Q: What does PBEsol+DMFT give for FeCoGaSi (F-43m)?
A: The largest persistent d-electron local moment in the paramagnet is 0.310 μB, the maximum short-time (τ = 0) d-shell moment is 1.638 μB and the quasiparticle mass renormalisation is 1.484.

Q: What does PBEsol+DMFT give for Zn2Al2InMnS8 (C2/m)?
A: The calculated band-gap energy is 0.00 eV.

Q: What does HISS give for Pd9Te16N2 (C2/m) (closely spaced dopants) (remark: doubtful: it includes the strain energy of another functional's geometry)?
A: The energy of the pair relative to the two isolated defects is -0.692 eV.

Task: estimate the DFT-PBEsol result for In-site Ti (Ti_{In}) in InAl4P2As3 (I-4m2) (1 out of 5).
Answer: substitutional energy 0.10 eV

Task: estimate the DFT (LDA) result for Te-site P (P_{Te}) (site 6 of 7) in Zr3TiSeTe7 (P3m1) (1 out of 21).
Answer: electronic density of states near the Fermi level (within about 0.4 eV) 0.456 states/eV per atom

Q: What does DFT (LDA) give for P substituting for Se in Y2TeSe (R3m) (1 in 7) (remark: doubtful: it includes the strain energy of another functional's geometry)?
A: The substitutional energy is -0.01 eV.

Q: What does DFT-PBEsol give for Fe-site Cd (Cd_{Fe}) in MgFe2O4 (P2/m) (1 out of 8)?
A: The length of lattice vector a is 5.222 Å, the lattice constant b is 3.096 Å, the length of lattice vector c is 5.268 Å, the average distance from the dopant site to its 4 nearest neighbors is 2.144 Å and the relative change in mean atomic volume is 2.423 %.

Task: estimate the DFT (LDA) result for Ga substituting for Co (12-fold site) in Co4Al5Si (P-1) (1 in 12).
Answer: electronic density of states near the Fermi level (within about 0.4 eV) 0.569 states/eV per atom

Q: What does HLE17 give for a sheet of 2H-VSe2 (P63/mmc) (3 layers)?
A: The WF is 6.97 eV.
Experimentally, VSe2 (P-3m1) has a work function of 5 eV (film, 1 layer, 300 K, synchrotron photoemission).

Task: estimate the r²SCAN+SOC result for Zr5TaAsN5 (P1) (distant dopant pair) (remark: doubtful: it includes the strain energy of another functional's geometry).
Answer: energy of the pair relative to the two isolated defects -1.541 eV

Q: What does DFT-HSE06 give for Zr3Ti3GeSi2 (P-62m) (remark: doubtful: it includes the strain energy of another functional's geometry)?
A: The formation enthalpy is -0.85 eV/atom.

Q: What does HISS give for a (110) slab of CuZnBi (F-43m) (6.6 Å thin film) (remark: doubtful)?
A: The WF is 4.52 eV.